DFT results

| Crystal | Symmetry | Case | Functional | Remark | Result | observed |
|---|---|---|---|---|---|---|
| hexagonal Ag2O | P-3m1 | - | LAK | - | volume per atom 15.7 Å^3/atom | Ag2O (Pn-3m): volume = 17.98 Å³/atom (diffraction) |
| BiScO3 | Pm-3m | - | GGA-PBEsol | - | density 7.705 g/cm3; mean nearest-neighbour (NN) spacing 2.178 angstrom; cell parameter a 4.022 angstrom; mean Sc-site bond distance (CN = 6) 2.011 angstrom | - |
| Co2PtNi5 | Cmmm, no. 65 | - | GGA-PBE | - | calculated band gap 0.00 eV | - |
| Mg2CdPAs | P3m1, no. 156 | - | PBE0@PBE | doubtful: the k-points may have missed a band edge, or a crossing of bands | calculated band gap 1.80 eV | - |
| MgCdZnTe3 | P3m1 | +1% biaxial strain in the (0001) plane | GGA-PBE | doubtful | mean clamped-ion dielectric constant 7.720; orientationally averaged refractive index in the long-wavelength limit 2.779 | - |
| V2RuCoSi2 | Pmn21, no. 31 | +3.6% shear, axes [010] and [001] | r²SCAN | - | N(E) within ~0.4 eV of E_F 0.773 states/eV per atom; strain energy E_s 5.737 meV/atom; τ 4.036 GPa | - |
| Te2Se7 | P1 | - | HSE06@PBE | - | calculated minimum direct energy gap 0.693 eV | - |
| cubic perovskite BZO | - | -0.8% equibiaxial strain in (110) | GW (G0W0 from LDA) | - | calculated minimum direct energy gap 4.982 eV | unstrained BaZrO3 (cubic perovskite, Pm-3m): smallest direct gap = 4.86 eV (UV-visible transmittance) |
| PbHgS2 | P3m1 | - | MACE-MPA-0 (machine-learned potential) | - | E_form -0.23 eV/atom | - |
| LaIrSi3 | I4mm, no. 107 | ε_biax = -3% in the (001) plane, all other strains zero | PET-OMat-S (machine-learned potential) | - | strain energy E_s 28.93 meV/atom; average in-plane stress (σ_xx + σ_yy)/2 (tensile > 0) -9.104 GPa | - |
| stannite Cu2CoSiS4 | - | - | r²SCAN | not the ground state | total magnetic moment per atom 0.38 μB per atom | - |
| C54 TiSi2 | Fddd | +3% biaxial strain in the (001) plane, other dimensions held | GGA-PBEsol | - | N(E) within ~0.2 eV of E_F 0.370 states/eV per atom; strain energy E_s 24.83 meV/atom; average in-plane stress (σ_xx + σ_yy)/2 (tensile > 0) 9.093 GPa | - |